{"compound": "fcc gold", "system": "+1.5% biaxial strain in the (111) plane", "method": "HSE06 hybrid DFT", "remark": "doubtful", "elastic strain energy [meV per atom]": 3.989}
{"compound": "ScBr2I", "space_group": "C2/m", "method": "TASK", "hole conductivity effective mass (directional harmonic mean) [m₀]": 0.349}
{"compound": "TlHfS2Cl", "space_group": "P21/m", "system": "+3% uniaxial strain along [010]", "method": "r2SCAN meta-GGA", "static dielectric constant": 24}
{"compound": "hexagonal Zr2GaN", "space_group": "P6_3/mmc", "method": "HSE06 hybrid DFT", "computed VBM–CBM gap [eV]": 0.0}
{"compound": "orthorhombic K2CuAuO4", "space_group": "Amm2", "method": "DD-r2SCANH", "computed minimum direct band gap [eV]": 4.237}
{"compound": "monoclinic VW2CN2", "space_group": "C2", "system": "at 10 GPa", "method": "PBEsol+DMFT", "largest long-lived d-shell local moment in the paramagnetic state [μ_B]": 0.141, "maximum short-time (τ = 0) d-shell moment [μ_B]": 1.696, "quasiparticle mass enhancement 1/Z": 1.122}
{"compound": "hexagonal manganese disilicide", "space_group": "P6_422", "system": "on the lattice of VSi2", "method": "LDA+SOC", "computed VBM–CBM gap [eV]": 0.0}
{"compound": "TiAlO3", "space_group": "R-3", "method": "PBEsol+SOC", "computed VBM–CBM gap [eV]": 0.0}
{"compound": "tetragonal zinc cyanamide", "space_group": "I-42d", "system": "-1.5% uniaxial strain along [110]", "method": "PET-OMAD-S+D3(BJ) (machine-learned potential)", "average volume per atom [Å³/atom]": 13, "measured": "unstrained ZnCN2 (I-42d): volume = 13.16 Å³/atom (293 K, diffraction)"}
{"compound": "cubic NiIr7", "space_group": "Fm-3m", "method": "GGA-PBEsol", "electronic DOS in a window of about ±0.2 eV centered on the Fermi energy [states/eV per atom]": 1.087, "spin polarisation of the electronic states near the Fermi level [%]": 2.54, "maximum atom-resolved spin moment [μ_B]": 0.888}
{"compound": "MgHf2Au3", "space_group": "P4/mmm", "system": "at 7.5 GPa", "method": "GGA-PBEsol", "lowest optical-branch frequency at the BZ center (negative for an imaginary mode) [1/cm]": 61.53}
{"compound": "monoclinic CsKLi2ZrSe4", "space_group": "P2", "method": "r2SCAN meta-GGA", "formation energy from the elements [eV atom⁻¹]": -1.5}
{"compound": "trigonal NbMoSe2Te2", "space_group": "P3m1", "method": "BEEF-vdW", "magnetization M [μB per atom]": 0.0}
{"compound": "tetragonal TiTaZrAl5", "space_group": "P4/mmm", "method": "HSE06 hybrid DFT", "remark": "without LO-TO splitting", "highest-frequency Γ mode without LO–TO splitting [1/cm]": 314}
{"compound": "monoclinic RbTlIn2Cl4", "space_group": "P2/m", "system": "+3.6% biaxial strain in the (010) plane, other dimensions held", "method": "OFR2", "elastic strain energy [meV per atom]": 9.262, "mean in-plane stress (negative in compression) [GPa]": 1.520}
{"compound": "rhombohedral GaAl3P2Sb2", "space_group": "R3m", "system": "+3.6% shear strain between [11-20] and [1-100]", "method": "DFT-LDA", "elastic strain energy [meV per atom]": 3.214, "τ [GPa]": 1.280}
{"compound": "monoclinic Ga2AlSb3", "space_group": "Cm", "method": "r2SCAN meta-GGA", "formation energy from the elements [eV atom⁻¹]": -0.2}
{"compound": "Ga6PAs3Sb2", "space_group": "P-4m2", "method": "HSE06 hybrid DFT", "computed VBM–CBM gap [eV]": 0.9}
{"compound": "monoclinic AgAu2TeSe3Br", "space_group": "Cm", "method": "SCAN", "remark": "doubtful: it includes the strain energy of another functional's geometry", "formation energy from the elements [eV atom⁻¹]": -0.1}
{"compound": "RuPdZn2", "space_group": "Fm-3m", "method": "r2SCAN meta-GGA", "average volume per atom [Å³/atom]": 14}
{"compound": "Sc4In2YN7", "space_group": "R3m", "method": "AM05", "computed VBM–CBM gap [eV]": 0.7}
{"compound": "monoclinic Bi4As2SeS3", "space_group": "Cm", "method": "PBEsol+SOC", "remark": "doubtful: it includes the strain energy of another functional's geometry", "mixing energy relative to Bi2AsS2 and Bi2AsSe2 in the C2/m structure [meV per atom]": 3.553}
{"compound": "trigonal KIrSe2", "space_group": "P-3m1", "method": "AM05", "average volume per atom [Å³/atom]": 23}
{"compound": "rhombohedral KHSe", "space_group": "R3m", "method": "HSE03", "computed minimum direct band gap [eV]": 3.466, "hole conductivity effective mass (directional harmonic mean) [m₀]": 0.934, "GH [GPa]": 4.91, "Young's modulus E in the Hill approximation [GPa]": 13.07, "second-order elastic constant C11 [GPa]": 22.16, "second-order elastic constant C12 [GPa]": 13.29}